Relaxed structures from a DFT study of interstitial Pd in BeO (P63mc)

They can include metastable forms and reference structures, such as a clean host or a free molecule. Learned potentials proposed many of the starting structures, and made any amorphous part.

A periodic cell (Be112O112Pd, charge -4), relaxed in r2SCAN:
225
Lattice="-1.3454 11.6517 -4.3705 -9.4179 6.991 4.3705 9.4179 -2.3303 8.741" pbc="T T T"
O -2.705 10.751 -2.758
O -1.346 8.525 -2.733
O -0.005 10.865 -2.721
Be -1.383 10.112 -2.201
Be -2.797 12.961 -1.97
O 0.092 3.047 -0.686
O -1.326 5.497 -0.639
O -2.696 7.824 -0.601
O 0.003 7.772 -0.54
O -4.052 10.072 -0.534
O -1.314 10.062 -0.541
O 1.345 10.097 -0.537
O -5.427 12.331 -0.549
O -2.617 12.261 -0.46
O -6.89 14.754 -0.536
Be -1.161 3.955 -0.199
Be 0.012 1.546 -0.007
Be 0.01 6.22 0.026
Be -2.67 6.277 -0.022
Be -4.04 8.539 -0.005
Be -1.335 8.54 -0.001
Be 1.339 8.545 0.009
Be -5.404 10.828 -0.007
Be -2.659 10.787 -0.002
Be -0.003 10.88 -0.011
Be -6.701 13.222 -0.003
Be -1.358 13.213 0.033
Be -8.158 15.538 0.004
Be -9.443 17.867 0.002
Be -5.593 15.626 0.114
Be -3.997 12.934 0.159
O -0.771 3.994 1.267
Be -4.082 14.731 1.42
O -2.561 6.522 1.497
O 0.062 1.507 1.61
Be -2.131 3.164 1.595
O 1.574 3.956 1.63
O 0.081 6.287 1.638
O -6.745 8.555 1.645
O -4.056 8.59 1.648
O -8.056 10.882 1.608
O 0.009 10.903 1.649
O 2.679 10.876 1.613
O -9.406 13.205 1.621
O -5.443 6.275 1.657
O 2.725 6.252 1.662
O -1.295 8.631 1.652
O 1.357 8.578 1.652
O 4.02 8.561 1.654
O -2.679 10.847 1.679
O -5.4 10.859 1.656
O -6.728 13.205 1.66
O -1.347 13.204 1.687
O -8.115 15.536 1.66
O -5.512 15.593 1.748
O -4.045 13.068 1.766
O -2.74 4.449 2.093
Be -1.493 5.384 2.103
Be 1.335 0.775 2.181
Be 2.733 3.123 2.186
Be -4.063 5.178 2.183
Be 1.359 5.427 2.167
Be 4.035 5.436 2.182
Be -5.379 7.768 2.185
Be 0.008 7.775 2.173
Be 2.692 7.782 2.179
Be -2.667 7.856 2.165
Be -6.731 10.092 2.189
Be -4.044 10.107 2.19
Be -1.326 10.123 2.194
Be 1.341 10.111 2.176
Be 4.015 10.095 2.152
Be -8.07 12.425 2.181
Be -5.402 12.41 2.237
Be -2.686 12.406 2.236
Be -0.001 12.442 2.193
Be -9.436 14.757 2.188
Be -6.761 14.757 2.227
Be -8.094 17.09 2.184
Be -0.27 2.971 2.341
Pd -2.645 3.03 3.596
O 1.364 0.772 3.84
O 4.045 0.78 3.838
O 2.773 3.108 3.847
O 5.404 3.098 3.837
O -6.772 5.441 3.842
O 4.038 5.435 3.839
O -8.063 7.753 3.82
O -5.399 7.801 3.842
O -2.693 7.785 3.836
O 0.011 7.798 3.839
O 2.682 7.774 3.837
O 5.361 7.769 3.817
O -6.707 10.093 3.825
O -4.033 10.1 3.844
O -1.348 10.101 3.849
O 1.323 10.095 3.827
O 3.991 10.085 3.773
O -8.076 12.426 3.819
O -0.021 12.42 3.838
O 0.209 3.131 3.925
O -4.147 5.513 3.873
O -1.27 5.515 3.856
O 1.384 5.46 3.851
O -5.407 12.413 3.872
O -2.688 12.41 3.872
O -6.754 14.749 3.862
O -4.044 14.751 3.967
Be -2.706 6.165 4.331
Be 5.356 10.821 4.282
Be 2.67 10.878 4.346
Be -5.358 15.511 4.347
Be 4.032 -0.781 4.355
Be 5.388 1.549 4.368
Be 2.691 1.563 4.36
Be 1.462 3.908 4.384
Be 4.07 3.885 4.375
Be 0.029 6.248 4.354
Be 2.699 6.223 4.366
Be 5.365 6.227 4.367
Be -5.429 6.254 4.371
Be -4.036 8.538 4.363
Be -1.351 8.535 4.36
Be 4.028 8.546 4.358
Be 6.713 8.547 4.411
Be -6.735 8.559 4.374
Be 1.341 8.553 4.364
Be -8.058 10.87 4.426
Be -5.381 10.869 4.389
Be -2.694 10.87 4.382
Be -0.013 10.875 4.373
Be -6.741 13.2 4.395
Be -4.05 13.238 4.359
Be -1.362 13.201 4.385
Be 1.34 13.193 4.405
Be -2.733 15.51 4.352
Be -1.098 3.987 4.459
O 5.282 10.761 5.826
O 6.725 -0.765 6.023
O 2.682 1.567 6.004
O 5.387 1.554 6.013
O 4.05 3.881 6.022
O 6.727 3.891 5.987
O -5.414 6.238 6.041
O -2.701 6.203 6.024
O 0.016 6.225 6.035
O 2.694 6.208 6.021
O 5.354 6.195 6.005
O -6.709 8.546 6.025
O -4.029 8.534 6.023
O -1.352 8.528 6.02
O 1.332 8.532 6.018
O 4.008 8.518 6.002
O 2.618 10.837 6.002
O -5.311 10.867 6.03
O -2.686 10.858 6.032
O -0.039 10.853 6.024
O -4.052 13.192 6.043
O -1.428 13.201 6.03
O 1.102 13.197 6.039
O -2.695 15.545 6.029
O -1.261 3.925 6.08
O 1.393 3.893 6.058
Be 4.014 0.767 6.513
Be 8.078 3.136 6.508
Be 6.716 5.46 6.53
Be -2.696 7.743 6.541
Be 2.69 7.755 6.544
Be 5.396 7.779 6.537
Be 4.015 10.098 6.519
Be 2.483 12.401 6.542
Be -4.049 14.764 6.53
Be 6.73 0.785 6.567
Be 0.01 3.108 6.588
Be 2.71 3.106 6.576
Be 5.393 3.118 6.558
Be -4.058 5.447 6.582
Be -1.352 5.434 6.569
Be 1.353 5.435 6.559
Be 4.037 5.431 6.561
Be -5.391 7.773 6.555
Be -0.001 7.756 6.55
Be -4.018 10.085 6.557
Be -1.357 10.076 6.553
Be 1.319 10.079 6.553
Be -2.737 12.425 6.558
Be -0.121 12.415 6.574
Be -1.373 14.764 6.559
O 3.971 0.723 8.093
O 8.083 -1.562 8.165
O 6.748 0.797 8.227
O 0.006 3.096 8.23
O 2.697 3.091 8.221
O 5.394 3.139 8.171
O -1.354 5.446 8.215
O 1.344 5.424 8.205
O 4.028 5.431 8.206
O -4.038 5.455 8.226
O 2.672 7.733 8.192
O -2.69 7.764 8.2
O -0.004 7.763 8.199
O -1.351 10.085 8.201
O 1.33 10.087 8.195
O -2.717 12.425 8.207
O -0.079 12.412 8.215
O -1.359 14.752 8.199
Be 5.271 1.576 8.724
Be -2.693 6.21 8.744
Be -0.004 6.196 8.722
Be 2.686 6.195 8.745
Be -1.348 8.536 8.73
Be 1.352 8.545 8.72
Be -2.69 10.877 8.731
Be -0.001 10.869 8.731
Be -1.382 13.211 8.749
Be 1.343 3.87 8.751
Be 4.05 3.871 8.786
O 4.713 1.634 10.125
O 0.003 6.198 10.346
O 1.313 3.892 10.39
O -1.342 8.543 10.371
Be 2.664 3.103 10.919
Be -1.337 5.429 10.914
Be 1.344 5.431 10.919
Be 0.04 7.742 10.855

A periodic cell (Be52O52Pd, charge -3, net moment 1 μB), relaxed in r2SCAN with forces of up to 0.56 eV/Å left:
105
Lattice="6.7271 6.991 0 -2.6908 9.3213 0 4.0363 2.3303 8.741" pbc="T T T"
Be -0.011 1.532 0.022
Be 5.389 6.17 0
Be 1.342 8.513 0.026
Be 4.053 8.549 0.019
Be 0.005 10.838 0.028
Be 5.416 10.894 0.002
Be 1.339 13.171 0.011
Be 1.349 3.826 0.105
Be 2.736 6.202 0.111
Be -1.366 8.532 0.054
O 1.4 5.405 0.24
O 5.413 6.147 1.621
O 4.059 8.561 1.64
O 2.674 10.868 1.626
O 5.407 10.869 1.635
O 4.026 13.162 1.643
O 4.025 3.849 1.659
O 2.835 6.273 1.748
O -1.346 8.533 1.662
O 1.353 8.518 1.661
O 6.723 8.495 1.651
O 0.017 10.821 1.669
O 1.364 3.712 1.752
Be 1.317 5.439 1.925
O -0.064 6.239 1.876
Be 5.393 7.702 2.148
Be 4.045 10.125 2.128
Be 2.696 3.048 2.242
Be 4.058 5.41 2.215
Be -0.003 7.726 2.238
Be 2.716 7.766 2.22
Be -1.351 10.064 2.217
Be 1.352 10.06 2.203
Be 6.733 10.052 2.203
Be 2.689 12.416 2.191
Be 5.403 12.424 2.214
Be 4.067 14.706 2.173
O 5.383 7.625 3.709
O 3.989 10.178 3.701
O 4.017 5.375 3.814
O 8.076 7.729 3.826
O 2.676 7.755 3.814
O 1.343 10.091 3.838
O 6.741 10.107 3.8
O 2.677 12.434 3.841
O 4.099 14.682 3.778
O 2.696 3.063 3.875
O 1.363 5.41 3.861
O 0.005 7.768 3.878
O 5.371 12.366 3.882
Be 5.397 6.095 4.33
Be 2.68 6.198 4.34
Be 4.036 8.593 4.278
Be 5.371 10.78 4.321
Be 6.748 13.167 4.325
Be 1.346 3.891 4.362
Be 4.016 3.87 4.416
Be 1.349 8.532 4.447
Be 6.614 8.569 4.42
Be -0.025 10.84 4.404
Be 2.663 10.876 4.374
Be 4.057 13.154 4.394
Be 5.383 15.512 4.371
O 5.468 5.597 5.811
O 3.465 9.026 5.752
O 7.109 8.716 5.936
Be 5.033 9.183 5.878
O 2.685 6.205 5.989
O 1.169 8.579 6.017
O 2.552 11.063 6.041
O 6.722 13.169 6.035
O 5.343 15.492 6.027
O 6.766 17.849 6.045
O 3.941 3.851 6.054
O 5.361 10.785 6.064
O 8.092 10.936 6.051
O 4.121 13.053 6.054
Be 4.061 5.47 6.548
Be 1.311 10.063 6.543
Be 8.1 12.469 6.544
Be 4.084 14.617 6.547
Be 6.717 14.743 6.544
Be 2.672 3.083 6.56
Be 3.154 7.67 6.592
Be 8.121 7.741 6.556
Be 6.864 10.079 6.626
Be 5.425 12.364 6.576
Be 2.63 12.519 6.574
Pd 5.401 7.433 6.668
Be 3.728 10.298 6.658
O 6.739 5.377 8.23
O 8.083 7.731 8.225
O 2.695 7.76 8.214
Be 4.24 8.459 8.248
O 9.406 10.063 8.226
O 3.992 10.156 8.227
O 2.681 12.431 8.237
O 5.401 12.393 8.227
O 8.087 12.43 8.217
O 6.718 14.735 8.216
O 8.082 17.069 8.216
O 4.032 5.384 8.258
O 6.754 10.091 8.253
Be 6.734 13.197 8.735
Be 8.108 15.502 8.717

A periodic cell (Be52O52Pd, charge -3, net moment 1 μB), relaxed in r2SCAN with forces of up to 0.47 eV/Å left:
105
Lattice="6.7271 6.991 0 -2.6908 9.3213 0 4.0363 2.3303 8.741" pbc="T T T"
Be 1.35 3.898 0.038
Be -0.003 6.17 0.045
Be 5.394 6.186 0.045
Be -1.307 8.567 0.035
Be 1.368 13.131 0.018
Be 4.082 13.23 0.037
Be -0.073 1.544 0.052
Be 2.756 6.105 0.058
Be 3.996 8.531 0.063
Be 2.919 10.931 0.08
Be 5.469 10.867 0.065
Be 1.396 8.236 0.21
Be -0.235 11.001 0.17
Be 1.326 10.033 1.482
O 1.349 3.866 1.686
O 4.05 3.853 1.688
O 0.007 6.183 1.707
O 2.75 6.156 1.701
O 5.397 6.196 1.702
O 4.034 8.514 1.721
O 6.693 8.533 1.705
O -1.324 8.553 1.689
O 2.784 10.878 1.7
O 5.411 10.865 1.722
O 4.07 13.21 1.703
O 1.376 8.368 1.806
O -0.098 10.924 1.78
Be 1.395 5.395 2.174
Be 4.075 5.386 2.245
Be 5.379 7.749 2.247
Be 4.034 10.067 2.239
Be 6.747 10.084 2.228
Be 2.691 12.387 2.208
Be 5.39 12.42 2.243
Be 4.063 14.76 2.227
Be 2.706 3.1 2.27
Be 2.721 7.708 2.298
Be -0.003 7.759 2.259
Be -1.358 10.105 2.265
O 1.46 5.369 3.747
O 2.647 12.362 3.788
O 4.057 14.783 3.837
O 2.709 3.1 3.894
O 4.089 5.408 3.889
O 2.724 7.722 3.921
O -0.004 7.782 3.857
O 5.393 7.765 3.887
O 8.056 7.799 3.865
O 4.024 10.058 3.855
O 6.747 10.089 3.852
O 5.404 12.43 3.893
O 1.337 10.067 4.005
Be 6.893 13.225 4.248
Be 5.362 10.835 4.329
Be 1.377 3.861 4.403
Be 2.743 6.177 4.444
Be 4.046 8.526 4.438
Be 1.347 8.563 4.443
Be 6.736 8.553 4.445
Be 0.037 10.847 4.412
Be 2.642 10.838 4.388
Be 3.932 13.213 4.392
Be 5.387 15.577 4.424
Be 4.062 3.857 4.459
Be 5.422 6.201 4.462
O 7.282 13.161 5.717
O 3.43 13.317 5.803
O 5.357 10.828 5.904
O 8.074 10.826 6.049
O 5.415 15.783 5.965
O 3.858 3.872 6.099
O 2.854 6.208 6.083
O 5.397 6.294 6.07
O 1.377 8.53 6.093
O 4.044 8.568 6.067
O 6.711 8.61 6.08
O 9.426 8.571 6.097
O 2.673 10.861 6.081
Be 5.963 12.408 6.081
Be 4.128 5.426 6.598
Be 2.707 7.755 6.592
Be 5.403 7.786 6.598
Be 8.071 7.835 6.595
Be 1.338 10.066 6.585
Be 4.03 10.126 6.579
Be 9.357 10.068 6.628
Be 2.541 12.416 6.581
Be 8.232 12.374 6.601
O 5.392 13.713 6.559
Be 4.125 14.564 6.556
Be 6.613 14.672 6.56
Be 6.692 10.188 6.66
Pd 5.338 12.315 8.064
O 4.01 9.996 8.248
O 4.08 5.426 8.269
O 6.67 5.506 8.285
O 2.722 7.739 8.263
O 8.116 7.711 8.263
O 5.386 7.763 8.268
O 6.796 9.92 8.306
O 9.371 10.071 8.287
O 2.554 12.435 8.258
O 8.256 12.412 8.275
O 6.828 14.802 8.284
O 8.098 17.098 8.264

A periodic cell (Be112O112Pd, charge +2), relaxed in r2SCAN:
225
Lattice="-1.3454 11.6517 -4.3705 -9.4179 6.991 4.3705 9.4179 -2.3303 8.741" pbc="T T T"
O -1.341 8.552 -2.745
O -2.7 10.865 -2.723
O 0.008 10.859 -2.722
O -4.043 13.203 -2.717
Be -1.35 10.096 -2.195
Be -2.712 12.388 -2.179
O 0.001 3.104 -0.554
O -2.7 7.818 -0.615
O -0.003 7.803 -0.567
O -1.342 5.435 -0.51
O -4.05 10.115 -0.546
O -1.351 10.106 -0.541
O 1.346 10.097 -0.535
O -5.382 12.441 -0.536
O -2.693 12.423 -0.529
O -6.708 14.773 -0.541
Be -1.409 3.817 -0.157
Be -2.775 6.259 -0.173
Be 0.027 6.298 -0.156
Be -0.003 1.522 -0.01
Be -4.063 8.573 -0.037
Be -1.363 8.564 -0.041
Be 1.355 8.561 -0.004
Be -5.39 10.888 -0.005
Be -2.701 10.871 -0.001
Be 0 10.861 0.004
Be 2.683 10.874 0.013
Be -1.336 13.149 0.044
Be -6.724 13.215 -0.007
Be -4.038 13.192 0.011
Be -8.066 15.536 -0.008
Be -5.367 15.526 0.011
Be -9.423 17.855 -0.002
Be -0.13 4.731 1.401
O -3.069 6.429 1.355
O -1.284 3.753 1.581
O -4.036 3.905 1.629
O 1.229 3.947 1.644
O -5.491 6.227 1.633
O 0.143 6.22 1.579
O -1.366 8.524 1.629
O -4.105 8.626 1.634
O -5.399 10.9 1.65
O -6.727 13.219 1.646
O -8.063 15.537 1.641
O 0.011 1.487 1.655
O 2.749 6.233 1.654
O 1.341 8.543 1.654
O 4.034 8.55 1.665
O -6.752 8.559 1.655
O -8.077 10.883 1.654
O -2.697 10.873 1.653
O -0.007 10.858 1.654
O 2.679 10.872 1.657
O -9.423 13.212 1.652
O -4.04 13.2 1.659
O -1.342 13.182 1.672
O -5.373 15.541 1.659
Be -4.195 5.458 2.088
Be -2.792 7.887 2.089
Be -8.064 12.439 2.142
Be -9.417 14.786 2.141
Be 1.362 0.729 2.194
Be -2.724 3.079 2.19
Be 2.728 3.079 2.203
Be 4.08 5.44 2.194
Be -5.427 7.788 2.17
Be 0.006 7.803 2.192
Be 2.711 7.798 2.199
Be -6.726 10.104 2.161
Be -4.063 10.143 2.183
Be -1.353 10.103 2.186
Be 1.341 10.101 2.193
Be 4.028 10.101 2.191
Be -5.388 12.439 2.183
Be -2.694 12.421 2.201
Be -0.001 12.41 2.199
Be -4.048 14.736 2.237
Be -6.726 14.764 2.183
Be -8.071 17.081 2.183
Be -0.006 2.894 2.299
Be 1.524 5.542 2.298
Pd -1.855 5.727 2.608
O 1.349 0.758 3.84
O 4.029 0.773 3.83
O -2.661 3.118 3.842
O 2.676 3.106 3.822
O 5.373 3.106 3.83
O -6.722 5.437 3.837
O 4.045 5.437 3.834
O -3.989 5.451 3.824
O -2.681 7.715 3.825
O 0.004 7.731 3.844
O -8.074 7.764 3.839
O -5.386 7.767 3.83
O 2.692 7.766 3.846
O 5.377 7.768 3.838
O -6.722 10.093 3.833
O -4.04 10.091 3.839
O -1.352 10.07 3.835
O 1.336 10.085 3.841
O 4.026 10.094 3.841
O -8.07 12.427 3.812
O -5.384 12.424 3.839
O -2.694 12.415 3.846
O -0.008 12.41 3.843
O -6.733 14.757 3.84
O 0.013 3.056 3.872
O 1.389 5.444 3.872
O -4.053 14.746 3.869
Be -8.039 10.854 4.239
O -1.186 5.341 4.314
Be 2.687 1.539 4.376
Be 5.369 1.552 4.368
Be 1.357 3.871 4.411
Be 4.035 3.887 4.365
Be -5.403 6.225 4.372
Be 2.738 6.228 4.413
Be 5.388 6.217 4.364
Be -6.735 8.534 4.365
Be -1.332 8.532 4.385
Be 1.355 8.548 4.386
Be 4.037 8.547 4.377
Be 6.722 8.537 4.367
Be -4.061 8.551 4.373
Be -5.375 10.879 4.369
Be -2.69 10.866 4.376
Be -0.006 10.863 4.377
Be 2.679 10.87 4.372
Be 5.363 10.854 4.366
Be -6.703 13.216 4.361
Be -4.031 13.197 4.385
Be -1.348 13.189 4.388
Be 1.328 13.196 4.369
Be -5.385 15.532 4.394
Be -2.696 15.523 4.394
Be -1.309 3.778 4.526
Be 0.106 6.229 4.527
Be -2.762 6.251 4.601
O 6.717 -0.781 6.026
O 2.679 1.547 6.018
O 5.361 1.543 6.002
O 1.335 3.881 6.039
O 4.014 3.885 6
O 6.721 3.882 6.016
O -5.38 6.213 6.016
O 2.699 6.218 6.04
O 5.37 6.219 6.003
O -4.038 8.54 6.018
O -1.348 8.531 6.031
O 4.029 8.55 6.023
O -6.74 8.553 6.019
O 1.345 8.55 6.032
O -5.403 10.874 6.021
O -2.695 10.863 6.023
O -0.006 10.865 6.024
O 2.687 10.881 6.022
O -4.022 13.197 6.03
O -1.347 13.193 6.033
O 1.336 13.2 6.022
O -2.701 15.531 6.037
O -1.342 3.82 6.136
O -2.715 6.225 6.14
O 0.052 6.239 6.137
Be 6.694 0.764 6.52
Be 5.348 3.095 6.506
Be 8.066 3.112 6.514
Be 4.037 5.436 6.55
Be 6.721 5.464 6.503
Be 5.37 7.768 6.546
Be 4.019 0.77 6.553
Be 0.012 3.074 6.617
Be 2.68 3.097 6.558
Be -4.061 5.424 6.613
Be -1.322 5.419 6.615
Be 1.372 5.431 6.614
Be -5.38 7.761 6.561
Be -2.693 7.792 6.612
Be 0.011 7.787 6.607
Be 2.69 7.774 6.568
Be -4.034 10.095 6.557
Be -1.347 10.094 6.559
Be 1.343 10.102 6.559
Be 4.023 10.095 6.557
Be -2.682 12.42 6.56
Be -0.004 12.419 6.556
Be 2.675 12.425 6.55
Be -4.036 14.758 6.564
Be -1.362 14.752 6.561
O 5.33 3.085 8.127
O 8.064 -1.551 8.213
O 4.017 0.767 8.204
O 6.689 0.76 8.178
O 0.001 3.089 8.243
O 2.668 3.096 8.2
O -4.051 5.429 8.235
O -1.346 5.43 8.242
O 1.352 5.427 8.242
O 4.03 5.437 8.2
O -2.694 7.776 8.234
O -0.003 7.781 8.242
O 2.687 7.773 8.214
O -1.347 10.099 8.211
O 1.348 10.107 8.211
O -2.689 12.425 8.207
O 0.008 12.428 8.205
O -1.349 14.76 8.208
Be 5.347 1.553 8.701
Be 3.993 3.884 8.706
Be 2.685 6.219 8.746
Be 1.347 8.554 8.741
Be -2.694 10.875 8.73
Be -0.001 10.88 8.728
Be -1.342 13.207 8.724
Be 1.335 3.873 8.763
Be -2.696 6.207 8.755
Be -0.001 6.211 8.756
Be -1.35 8.553 8.752
O 1.315 3.881 10.406
O -0.01 6.214 10.402
O -1.358 8.548 10.408
Be 2.634 3.099 10.927
Be -1.356 5.432 10.927
Be 1.329 5.433 10.925
Be -0.003 7.76 10.888

A periodic cell (Be112O112Pd, charge +4), relaxed in r2SCAN with forces of up to 0.16 eV/Å left:
225
Lattice="-1.3454 11.6517 -4.3705 -9.4179 6.991 4.3705 9.4179 -2.3303 8.741" pbc="T T T"
Pd -1.345 11.653 -3.703
O -1.343 8.567 -2.693
O -4.016 13.197 -2.674
O -0.054 10.903 -2.45
O -2.619 10.912 -2.443
Be -1.335 9.976 -1.919
Be -2.792 12.486 -1.914
O -0.009 3.163 -0.63
O -1.345 5.435 -0.529
O -2.683 7.763 -0.514
O -0.003 7.76 -0.515
O -4.028 10.098 -0.518
O 1.34 10.093 -0.514
O -5.378 12.43 -0.512
O -6.722 14.756 -0.529
O -1.343 10.06 -0.371
O -2.714 12.442 -0.364
Be -1.359 3.898 0.009
Be -2.68 6.21 0.016
Be 0.001 6.208 0.018
Be -4.012 8.54 0.021
Be 1.333 8.532 0.025
Be -5.37 10.887 0.019
Be 2.668 10.88 0.021
Be -6.725 13.209 0.01
Be -8.064 15.512 0.006
Be -1.341 8.499 0.091
Be -2.701 10.859 0.106
Be 0.014 10.856 0.105
Be -4.069 13.222 0.085
Be -1.342 13.217 0.105
O -5.329 6.217 1.629
O 3.99 8.548 1.624
O -6.69 8.562 1.621
O -8.043 10.912 1.621
O -8.08 15.549 1.648
O -4.018 3.876 1.663
O -1.331 3.867 1.659
O 1.333 3.863 1.655
O -2.669 6.204 1.669
O 0.005 6.2 1.671
O 2.682 6.205 1.664
O -4.024 8.54 1.669
O -1.343 8.516 1.712
O 1.329 8.537 1.67
O -5.375 10.876 1.666
O -2.695 10.865 1.719
O 0.008 10.864 1.718
O 2.687 10.872 1.665
O -9.418 13.217 1.655
O -6.726 13.218 1.658
O -4.055 13.214 1.707
O -1.343 13.215 1.727
O -5.389 15.54 1.661
O 0.003 1.473 1.93
Be -2.686 3.117 2.218
Be 2.686 3.107 2.215
Be 0.001 3.164 2.216
Be -3.984 5.43 2.196
Be -1.333 5.439 2.204
Be 1.341 5.434 2.2
Be 4.003 5.396 2.194
Be -5.339 7.769 2.19
Be -2.683 7.756 2.22
Be -0.001 7.752 2.222
Be 2.642 7.758 2.196
Be -6.704 10.128 2.188
Be -4.035 10.091 2.222
Be -1.343 10.08 2.235
Be 1.347 10.086 2.221
Be 4.009 10.1 2.191
Be -5.396 12.427 2.207
Be -2.703 12.419 2.219
Be 0.018 12.417 2.218
Be -8.056 12.47 2.193
Be -9.408 14.752 2.211
Be -6.73 14.757 2.191
Be -4.066 14.753 2.192
Be -8.026 17.057 2.209
Be 1.452 0.822 2.453
Be 6.572 8.55 3.369
O 5.331 7.747 3.738
O -8.089 7.765 3.731
O 5.38 3.115 3.846
O -6.667 5.404 3.75
O -4.027 5.44 3.848
O 4.038 5.434 3.842
O -5.405 7.763 3.84
O 2.69 7.765 3.844
O -6.745 10.078 3.839
O 4.063 10.094 3.84
O -8.077 12.422 3.841
O -5.403 12.412 3.848
O -6.744 14.752 3.836
O 4.035 0.778 3.858
O -2.686 3.109 3.869
O 0.001 3.103 3.873
O 2.691 3.104 3.864
O -1.339 5.427 3.867
O 1.346 5.427 3.859
O -2.698 7.756 3.866
O 0.004 7.752 3.871
O -4.051 10.086 3.863
O -1.345 10.087 3.872
O 1.36 10.087 3.861
O -2.699 12.416 3.857
O 0.013 12.415 3.856
O -4.057 14.751 3.852
O 1.374 0.788 4.004
Be -2.721 15.461 4.242
Be -1.34 13.13 4.341
Be -5.431 15.54 4.35
Be 5.371 1.576 4.379
Be -4.037 3.887 4.381
Be -1.349 3.882 4.394
Be 1.358 3.883 4.394
Be 4.04 3.888 4.383
Be -5.358 6.22 4.375
Be -2.686 6.212 4.38
Be 0.007 6.209 4.38
Be 2.693 6.212 4.373
Be 5.38 6.203 4.368
Be -4.033 8.541 4.386
Be -1.345 8.536 4.386
Be 1.347 8.538 4.384
Be 4.018 8.549 4.372
Be -6.684 8.572 4.415
Be -8.066 10.88 4.376
Be -5.387 10.867 4.386
Be -2.696 10.85 4.387
Be 0.008 10.851 4.385
Be 2.695 10.865 4.382
Be 5.341 10.899 4.427
Be -6.741 13.199 4.381
Be -4.059 13.159 4.354
Be 1.369 13.166 4.354
Be 2.726 1.571 4.456
O 6.688 -0.752 5.977
O 5.387 1.561 6.028
O 4.045 3.89 6.034
O 6.725 3.906 6.023
O -5.4 6.212 6.016
O 2.697 6.214 6.033
O 5.394 6.234 6.012
O -4.051 8.535 6.03
O -1.346 8.542 6.036
O 1.354 8.541 6.033
O 4.061 8.542 6.016
O -5.402 10.852 6.033
O -2.701 10.863 6.035
O 0.007 10.866 6.034
O 2.712 10.858 6.029
O -4.061 13.158 6
O -1.344 13.166 6.002
O 1.372 13.162 6.002
O 2.715 1.562 6.078
O -1.344 3.89 6.083
O 1.351 3.882 6.062
O -2.687 6.207 6.054
O -0.001 6.205 6.076
O -6.75 8.527 6.052
O -2.717 15.519 6.074
Be -1.347 14.674 6.265
Be -4.05 5.433 6.547
Be -1.354 5.444 6.494
Be 1.369 5.438 6.531
Be 4.049 5.436 6.548
Be -2.696 7.783 6.545
Be 0.003 7.794 6.537
Be 2.697 7.772 6.547
Be -4.247 14.634 6.468
Be 4.053 0.772 6.578
Be 6.713 0.801 6.559
Be 0.012 3.101 6.563
Be 2.72 3.105 6.566
Be 5.39 3.112 6.56
Be 8.057 3.152 6.563
Be 6.719 5.435 6.58
Be 5.335 7.737 6.576
Be -5.372 7.762 6.581
Be -4.046 10.087 6.568
Be -1.346 10.098 6.556
Be 1.354 10.096 6.557
Be 4.032 10.089 6.584
Be -2.71 12.389 6.558
Be 0.021 12.39 6.558
Be 2.726 12.39 6.565
O -1.35 14.778 8.103
O 8.077 -1.555 8.186
O 4.061 0.763 8.219
O 6.744 0.757 8.211
O 2.712 3.104 8.229
O 5.402 3.098 8.208
O -4.061 5.44 8.193
O 4.061 5.44 8.199
O -2.7 7.789 8.193
O 0.006 7.792 8.208
O 2.706 7.778 8.197
O -1.347 10.117 8.205
O 1.348 10.115 8.205
O -2.684 12.449 8.207
O -0.007 12.45 8.209
O 0.011 3.104 8.27
O 1.363 5.437 8.252
O -1.338 5.437 8.385
Be 1.393 3.863 8.641
Be 0.055 6.279 8.591
Be 5.391 1.553 8.75
Be 4.085 3.889 8.719
Be 2.762 6.247 8.697
Be -2.81 6.286 8.687
Be -1.367 8.582 8.713
Be 1.379 8.581 8.712
Be -2.697 10.877 8.744
Be 0.002 10.877 8.743
Be -1.349 13.153 8.783
Be -1.4 5.474 10.174
O 0.004 6.248 10.445
O -1.369 8.583 10.361
O 1.378 3.868 10.457
Be 1.42 5.484 10.633
Be 2.903 2.988 10.838
Be 0.004 8.008 10.836
Be -0.08 6.347 12.112
Be 1.477 3.81 12.155
